{"compound": "CaO6V2", "space_group": "C2/m", "system": "+2.4% biaxial strain in the (001) plane", "lab value": "CaO6V2 (C2/m): a = 10.063, b = 3.674, c = 7.04 Å (powder, synchrotron X-ray diffraction, on the paper's own axes)", "method": "r2SCAN", "cell length a [angstrom]": 10.36, "unit-cell parameter b [angstrom]": 3.729, "c lattice constant [angstrom]": 7.013, "mass density [g/cc]": 3.005, "average nearest-neighbour interatomic distance [angstrom]": 1.787, "shortest center-to-vertex distance in the V coordination polyhedron [angstrom]": 1.632}
{"compound": "B4Ta3Ti", "space_group": "Pmm2", "method": "r2SCAN", "cell length a [angstrom]": 3.127, "unit-cell parameter b [angstrom]": 3.270, "c lattice constant [angstrom]": 8.663, "mass density [g/cc]": 11.88, "average nearest-neighbour interatomic distance [angstrom]": 2.126}
{"compound": "RaAs2O6", "space_group": "P-31m", "system": "+2.4% uniaxial strain along [1-100]", "method": "HSE06", "cell length a [angstrom]": 4.983, "c lattice constant [angstrom]": 6.002, "mass density [g/cc]": 6.177, "average nearest-neighbour interatomic distance [angstrom]": 1.939, "shortest center-to-vertex distance in the Ra coordination polyhedron [angstrom]": 2.751, "longest Ra–neighbour distance in the first coordination sphere [angstrom]": 2.760}
{"compound": "CCo4N", "space_group": "Fdd2", "method": "PBEsol", "cell length a [angstrom]": 8.533, "unit-cell parameter b [angstrom]": 8.798, "c lattice constant [angstrom]": 5.640, "mass density [g/cc]": 8.212, "average nearest-neighbour interatomic distance [angstrom]": 1.861}
{"compound": "Al2Si2P3Br3", "system": "sheet", "method": "HSE06", "cell length a [angstrom]": 6.544, "average nearest-neighbour interatomic distance [angstrom]": 2.234, "distance between the outermost atomic planes [angstrom]": 3.958}
{"compound": "GeIn4Sb2Te", "space_group": "I-42m", "method": "r2SCAN", "cell length a [angstrom]": 6.478, "c lattice constant [angstrom]": 12.96, "mass density [g/cc]": 5.513, "average nearest-neighbour interatomic distance [angstrom]": 2.718}
{"compound": "Sr3V2O8", "space_group": "C2", "method": "PBEsol", "cell length a [angstrom]": 9.672, "unit-cell parameter b [angstrom]": 5.574, "c lattice constant [angstrom]": 7.412, "mass density [g/cc]": 4.546, "average nearest-neighbour interatomic distance [angstrom]": 1.880, "lattice angle β of the conventional cell [degrees]": 115.7}
{"compound": "Ba2O5Sc2", "space_group": "P4/mmm", "system": "at 20 GPa", "method": "HSE06", "cell length a [angstrom]": 4.008, "c lattice constant [angstrom]": 7.678, "mass density [g/cc]": 5.986, "average nearest-neighbour interatomic distance [angstrom]": 2.137, "avg. NN distance at the Sc site (5 neighbors) [angstrom]": 1.998}